A sheet of VSe2 (biaxial strain ε_∥ = +1%) was studied in GGA-PBEsol, where its lowest zone-centre optic mode frequency (negative when imaginary) equals 120.4 1/cm.
Within PET-OMat-S (machine-learned potential), LiInTe2 (R3m) is found to have a lowest zone-centre optic mode frequency (negative when imaginary) of 20.91 1/cm.
ZrPd6Ge3Si3 (#187) was studied in PET-OMat-S (machine-learned potential), where its lowest zone-centre optic mode frequency (negative when imaginary) equals -102.9 1/cm.
Within GGA-PBEsol, a sheet of SnSiSSe3 is found to have a lowest zone-centre optic mode frequency (negative when imaginary) of 87.15 1/cm.
GeSb2Se4 (#119) was studied in DFT-LDA, where its lowest zone-centre optic mode frequency (negative when imaginary) equals -117.9 1/cm.
RuAl2 (I4/mmm) was studied in r2SCAN meta-GGA, where its lowest zone-centre optic mode frequency (negative when imaginary) equals 258.1 1/cm.
Within MACE-MPA-0 (machine-learned potential), HfNbV2O8 (#12) is found to have a lowest zone-centre optic mode frequency (negative when imaginary) of -351.4 1/cm.
ZrGeO4 (P2/c) was studied in rigid-ion Morse (force field), where its lowest zone-centre optic mode frequency (negative when imaginary) equals 96.89 1/cm.
CdZnSSe (#156) (-2.4% strain along [0001], no Poisson relaxation) was studied in GGA-PBEsol, where its lowest zone-centre optic mode frequency (negative when imaginary) equals 38.43 1/cm.
ordered Ga0.5Al0.5N (#166) (at a pressure of 12 GPa) was studied in GGA-PBEsol, where its lowest zone-centre optic mode frequency (negative when imaginary) equals 219.2 1/cm, its ⟨ε_∞⟩ equals 6.055, its static refractive index n(0) averaged over directions equals 2.461 and its n_e − n_o equals 0.012. In experiments on Ga0.5Al0.5N (alloy, P63mc), the electronic permittivity is 4.4 (film, in the basal plane, infrared ellipsometry).
In3GaP4 (Cm) (on the lattice of In3GaAs4) was studied in GGA-PBE, where its lowest zone-centre optic mode frequency (negative when imaginary) equals 58.85 1/cm.
Within GGA-PBEsol, TaW (#65) (under uniaxial strain of -4.5% in the [010] direction) is found to have a lowest zone-centre optic mode frequency (negative when imaginary) of 129.4 1/cm.
Within GFN1-xTB (tight binding), In6SbAs2P3 (#157) (under biaxial strain of -2% in the (0001) plane) is found to have a lowest zone-centre optic mode frequency (negative when imaginary) of 16.14 1/cm.
4H diamond (C) (#194) was studied in GGA-PBEsol, where its lowest zone-centre optic mode frequency (negative when imaginary) equals 388.2 1/cm, its ⟨ε_∞⟩ equals 5.860, its static refractive index n(0) averaged over directions equals 2.421 and its n_e − n_o equals 0.045. When C (diamond, Fd-3m) is measured, the electronic permittivity is 5.5 (300 K). When C (graphite, P63/mmc) is measured, the size of the birefringence is 0.5 (single crystal). When C (phase not stated) is measured, the refractive index is 2.42 (at 589 nm, 4-coordinate polymorph).
Within GGA-PBEsol, Al3Cu (I4/mmm) is found to have a lowest zone-centre optic mode frequency (negative when imaginary) of 117.9 1/cm.
Within Stillinger-Weber (force field), ordered HgS0.5Se0.5 (#156) (under biaxial strain of -1.2% in the (0001) plane) is found to have a lowest zone-centre optic mode frequency (negative when imaginary) of 49.92 1/cm.
villiaumite (NaF) (under uniaxial strain of -1% in the [110] direction) was studied in MACE-MPA-0 (machine-learned potential), where its lowest zone-centre optic mode frequency (negative when imaginary) equals 199.5 1/cm.
Within GGA-PBE, 2H-GaAs (ε_biax = +2.4% in the (0001) plane, all other strains zero) is found to have a lowest zone-centre optic mode frequency (negative when imaginary) of 56.12 1/cm.
ZnLu2O4 (#139) was studied in MACE-MPA-0 (machine-learned potential), where its lowest zone-centre optic mode frequency (negative when imaginary) equals -171.4 1/cm.
Within SevenNet-0 (machine-learned potential), MnCoNi6 (#123) is found to have a lowest zone-centre optic mode frequency (negative when imaginary) of 132.3 1/cm.
Within GGA-PBE, ordered Mg0.75Zn0.25S (#221) is found to have a lowest zone-centre optic mode frequency (negative when imaginary) of 62.17 1/cm.
KCa4AsO3 (P-6m2) was studied in MACE-MPA-0 (machine-learned potential), where its lowest zone-centre optic mode frequency (negative when imaginary) equals -47.55 1/cm.
Within r2SCAN meta-GGA, alpha-NiS (P63/mmc) (+1.2% biaxial strain in the (0001) plane) is found to have a lowest zone-centre optic mode frequency (negative when imaginary) of 84.42 1/cm.
Within GGA-PBEsol, ordered Hf0.75Zr0.25O2 (#111) is found to have a lowest zone-centre optic mode frequency (negative when imaginary) of 83.01 1/cm.